Simulation summary

We ran PBEsol on AgCu2PS4 in Pmn21 (+1.6% biaxial strain in the (001) plane, other dimensions held) and found that its computed band gap is 0.97 eV.
We ran HSE06+D3(BJ) on TiPtS3Se in P3m1 (+1.6% (0001) biaxial strain) and found that its computed band gap is 0.47 eV.
Measurements on unstrained BiSBr (Pnma) find an optical gap of 1.96 eV (optical absorption). When BiSBr in P2_1/m (-1.6% (100) biaxial strain) is calculated with GW (G0W0@PBE), the computed band gap is 2.24 eV.
We ran HSE06 on Ca2LaNbO6 in I4/m and found that its computed band gap is 4.55 eV.
When ZnS0.2Se0.8 (P63mc) is measured, the band gap is 2.84 eV (nanostructure, UV-vis absorption edge). When ordered ZnS0.2Se0.8 in R3m is calculated with optB86b-vdW, the computed band gap is 1.32 eV.
When KAlSbH in R3m (+2% biaxial strain in the (0001) plane) is calculated with HSE06, the computed band gap is 2.41 eV.
Experimentally, BP (F-43m) has a band gap of 2.0 eV (zinc blende). We ran vdW-DF-C09 on zinc-blende BP in F-43m and found that its computed band gap is 1.23 eV.
We ran HSE06 on NbCu in P4/mmm (same cell size and shape as NbPt) and found that its computed band gap is 0.00 eV.